With LAK, we obtain for B2 NiAl [Pm-3m] a volume of 12 Å³ per atom. In experiments on it, the volume is 11.96 Å³/atom (diffraction). With DD-r2SCANH, we obtain for rhombohedral PbCaF6 [R-3, No. 148] a calculated energy band gap of 9.3 eV. Calculations on Cs4Cd2SnSi [Amm2] with OFR2 yield an E_f of -0.2 eV/atom. Calculations on ZrFe4Au [F-43m] (-1% biaxial strain in the (001) plane) with r2SCAN+rVV10 yield a total magnetic moment per atom of 1.5 μ_B/atom.